Calculated properties

Q: What does DD-RSH-CAM give for BeCdZn2Se4 in Cm?
A: The theoretical energy gap is 2.86 eV.

Task: estimate the hybrid DFT (HSE06) result for cubic zinc titanium oxide Zn6TiO8 in Fm-3m (-1.5% uniaxial strain along [111]).
Answer: theoretical energy gap 3.33 eV

Task: estimate the hybrid DFT (HSE06) result for trigonal As2 B2 Ga1 N1 in P3m1.
Answer: theoretical energy gap 0.86 eV

Q: What does HISS+SOC give for BiAsSeTe2 in R-3m (on the lattice of BiSbSeTe2)?
A: The theoretical energy gap is 0.30 eV.

Q: What does hybrid DFT (HSE06) give for alpha-ZnP2 in P43212 (-1.5% uniaxial strain along [001])?
A: The theoretical energy gap is 2.13 eV.
As measured, unstrained ZnP2 (P41212) has a band gap of 2.21 eV (optical spectra).

Q: What does DFT (r2SCAN) give for orthorhombic As1 Ga5 N1 P3 in Imm2?
A: The theoretical energy gap is 0.88 eV.

Q: What does hybrid DFT (HSE06) give for orthorhombic Ca-In-Ga compound Ca3In2Ga in Cmmm?
A: The theoretical energy gap is 0.00 eV.

Task: estimate the HISS result for tetragonal Zr-Ti-Mg-Ag compound Zr6Ti4MgAg in I4/mmm.
Answer: theoretical energy gap 0.00 eV

Task: estimate the M06-SX result for 1T-PtS2 (at 3 GPa).
Answer: theoretical energy gap 0.76 eV
Experimentally, PtS2 (P-3m1) at ambient pressure has a band gap of 0.7 eV (powder, quoted from Hulliger).

Q: What does DSH give for rhombohedral MoS2 (+3% uniaxial strain along [0001], other dimensions held)?
A: The theoretical energy gap is 1.63 eV.

Task: estimate the GLLB-SC result for half-Heusler NbRuSb in F-43m (-3.6% biaxial strain in the (001) plane, other dimensions held).
Answer: theoretical energy gap 0.73 eV

Task: estimate the HISS result for cubic Rh3 Sb1 in Pm-3m (+2.4% biaxial strain in the (001) plane, other dimensions held).
Answer: theoretical energy gap 0.00 eV

Q: What does RS-DDH give for NaCl-type BaTe (+1.5% biaxial strain in the (001) plane, other dimensions held)?
A: The theoretical energy gap is 2.62 eV.

Task: estimate the hybrid DFT (HSE06) result for Zr4Fe4AlGa in C2/m.
Answer: theoretical energy gap 0.00 eV

Task: estimate the hybrid DFT (HSE06) result for trigonal titanium niobium molybdenum carbide TiNb3Mo2C3 in P3m1.
Answer: theoretical energy gap 0.00 eV

Task: estimate the HSEsol result for tetragonal Ge1 La2 Ru2 Si1 in P4mm (at 4 GPa).
Answer: theoretical energy gap 0.00 eV

Q: What does hybrid DFT (HSE06) give for orthorhombic Mo-Rh-Cu compound Mo3Rh2Cu3 in Amm2?
A: The theoretical energy gap is 0.00 eV.

Q: What does AM05 give for LiSr2AgO4 in P4/mmm (-1.5% uniaxial strain along [001])?
A: The theoretical energy gap is 0.56 eV.

Q: What does r²SCAN+D3(BJ)-ATM+SOC give for rhombohedral Cd-Ag compound CdAg in R-3m?
A: The theoretical energy gap is 0.00 eV.
As measured, CdAg (Pm-3m) has a band gap of 0 eV (metallic, no gap).

Task: estimate the DD-r²SCANH result for KCl2 in C2/m.
Answer: theoretical energy gap 5.27 eV

Q: What does HISS give for HgHfCl6 in R-3 (+4.5% uniaxial strain along [0001], other dimensions held)?
A: The theoretical energy gap is 3.88 eV.

Q: What does r²SCANh give for tetragonal I1 N1 Ti1 in P4/nmm?
A: The theoretical energy gap is 1.07 eV.

Q: What does DFT (LDA) give for Mg2C3 in C2/m?
A: The theoretical energy gap is 1.67 eV.

Q: What does hybrid DFT (HSE06) give for tetragonal Mg-La-Y compound MgLa2Y in P4/mmm?
A: The theoretical energy gap is 0.00 eV.

Task: estimate the PBEsol+D3(BJ) result for orthorhombic Al5 As3 Se3 in Pmm2.
Answer: theoretical energy gap 1.03 eV

Task: estimate the DSH+SOC result for BeCdGe2As4 in I-4 (+2% uniaxial strain along [001]).
Answer: theoretical energy gap 0.84 eV

Task: estimate the revM06 result for monoclinic Ge1 Li2 Se1 Te1 in P21/m.
Answer: theoretical energy gap 2.99 eV

Task: estimate the M06-SX result for NaCl-type MgTe (+3% biaxial strain in the (111) plane).
Answer: theoretical energy gap 0.97 eV
Experiment gives unstrained MgTe (zincblende, F-43m) a band gap of 3.4 eV (direct, low temperature).

Q: What does hybrid DFT (HSE06) give for monoclinic Cu2 Mg1 S2 Se2 Sn1 in C2?
A: The theoretical energy gap is 1.31 eV.

Task: estimate the hybrid DFT (HSE06) result for Cu2O3 in Fdd2 (on the lattice of Ag2O3).
Answer: theoretical energy gap 1.20 eV

Task: estimate the DFT (LDA) result for cubic Rb-Na-Bi compound RbNa2Bi in Fm-3m (remark: doubtful: the gap is so narrow that the bands may be crossed or inverted).
Answer: theoretical energy gap 0.03 eV

Q: What does hybrid DFT (HSE06) give for VTaCB in P-6m2 (on the lattice of VTaCN)?
A: The theoretical energy gap is 0.00 eV.